AgZnPS4 [I-4] was studied in HSE06@PBE, where its computed band gap equals 3.58 eV. In experiments on AgZnPS4 (Pna21), the band gap is 2.76 eV (powder, optical gap). Within HSE06, cubic perovskite KVF3 (remark: not the ground state) is found to have a computed band gap of 3.06 eV. ordered Mg0.5Zn0.5Te [P6_3mc] was studied in PBE0@PBE, where its computed band gap equals 2.96 eV. stishovite (SiO2) [P4_2/mnm] (external pressure of 5 GPa) was studied in PBE, where its computed band gap equals 5.41 eV. As measured, SiO2 (P42/mnm) at ambient pressure has an optical gap of 8.75 eV (single crystal, 290 K, optical absorption threshold). GaAs (+1.5% biaxial strain parallel to (111)) was studied in GW (G₀W₀@PBE), where its computed band gap equals 0.61 eV. In the lab, unstrained GaAs (zincblende, F-43m) shows a band gap of 1.43 eV. Within HSE06@PBE, GaAl2N3 [I4/mmm] (+3% axial strain in the [100] direction) is found to have a computed band gap of 3.62 eV. In the lab, GaAl2N3 (alloy, P63mc) shows a band gap of 4.87 eV (film, optical transmittance and reflectance). Within GW (G₀W₀@PBE), AlH3 [R-3c] (at 10 GPa) is found to have a computed band gap of 4.67 eV. Experimentally, AlH3 (R-3c) at ambient pressure has an optical gap of 3.72 eV (powder, UV-vis diffuse reflectance absorption edge). rhombohedral GeSe [R3m] was studied in GW (G₀W₀@PBE) (remark: doubtful: the step to a band edge, which was taken from another method's bands, may not hold here), where its computed band gap equals 0.22 eV. Measurements on GeSe (orthorhombic, Pnma) find a band gap of 1.14 eV (single crystal). InN (uniaxial [11-20] strain of +3.6%, laterally clamped) was studied in PBEsol, where its computed band gap equals 0.00 eV. In experiments on unstrained InN (P63mc), the band gap is 0.7 eV (300 K, direct). Within LDA, ScAuGe [F-43m] is found to have a computed band gap of 0.36 eV. rock-salt NaBr was studied in PBE+D4, where its computed band gap equals 4.03 eV. When it is measured, the optical gap is 6.7 eV (lowest absorption peak). Within PBEsol, ordered Nb0.5Ta0.5C [R-3m] is found to have a computed band gap of 0.00 eV. Li2MgTl [Fm-3m] was studied in r2SCAN, where its computed band gap equals 0.00 eV. ordered KBr0.75Cl0.25 [Pm-3m] was studied in HSE06, where its computed band gap equals 5.72 eV. Within PBEsol, ordered CdTe0.25S0.75 [P-43m] is found to have a computed band gap of 0.62 eV. ordered Mg0.5Cd0.5Te [P3m1] was studied in HSE06@PBE, where its computed band gap equals 2.09 eV. Within HSE06, AlAs is found to have a computed band gap of 2.13 eV. As measured, it has a band gap of 2.15 eV (zincblende, 298 K). LiAlGe [I4_1md] was studied in PBE+D3(BJ), where its computed band gap equals 0.00 eV. ZnAl [Fd-3m] was studied in r2SCAN, where its computed band gap equals 0.00 eV. Within GLLB-SC, B3 BeTe is found to have a computed band gap of 3.05 eV. Experiment gives BeTe (F-43m) a band gap of 2.8 eV (indirect). Within HSEsol, Al2InN3 [P-3m1] is found to have a computed band gap of 3.77 eV. Within HSE06@PBE, ordered AlP0.5As0.5 [P-4m2] (+1% biaxial strain parallel to (001)) is found to have a computed band gap of 1.93 eV. Within HSE06@PBE, MgO [Fm-3m] is found to have a computed band gap of 6.52 eV. Measurements on it find a band gap of 7.8 eV. Within LDA, Au2PdIn [P3m1] is found to have a computed band gap of 0.00 eV.